Simulation summary

Q: What does r2SCAN+rVV10 give for AlInSrAs2 (space group P-3m1)?
A: The volume is 26 Å³ per atom.

Task: estimate the GGA-PBE result for CrB-type PtHf.
Answer: volume 19 Å³ per atom
In the lab, PtHf (Pm-3m) shows a volume of 16.85 Å³/atom (diffraction).